Calculated properties

Formula	Space group	System	Functional	Computed bandgap energy [eV]	expt.
Ag2LiO4V	P2/c	-	DFT (r2SCAN)	1.38	-
hematite (Fe2O3)	-	-	hybrid DFT (HSE06)	3.43	band gap = 2.2 eV (hematite)
CuMgMnPtSe4	P4/nmm	-	r2SCAN+rVV10	0.00	-
Ga2GeTe3	R3m	-	hybrid DFT (HSE06)	0.36	-
CuLa2O5Y	R3m	-	DFT (r2SCAN)	3.08	-
Nb2ScSe	P4/nmm	-	DFT (r2SCAN)	0.00	-
Ba2Fe2O5	Cmcm	-	hybrid DFT (HSE06)	4.43	-
IrMoO6	P21/c	-	DFT (r2SCAN)	0.00	-
Hf3P4	Cmmm	-	r2SCAN+rVV10	0.00	-
AsCr	P63/mmc	-	DFT (r2SCAN)	0.00	AsCr (MnP type, Pnma): band gap = 0 eV (a metal, no gap)
ordered Rb0.5KNa0.5RuO4	P21/c	-	hybrid DFT (HSE06)	2.40	-
rock-salt AsSc	Fm-3m	no spin	DFT (r2SCAN)	0.00	AsSc (Fm-3m): band gap = 0 eV (metallic, no gap)
InPaO4	C2/c	-	hybrid DFT (HSE06)	4.56	-
AsCo2Ga	P-6m2	-	DFT (r2SCAN)	0.00	-
B2Ca3O6	R-3c	-	PBE0	7.41	-
skutterudite BaFe4Sb12	-	-	DFT (r2SCAN)	0.00	band gap = 0 eV (filled skutterudite, a metal, no gap)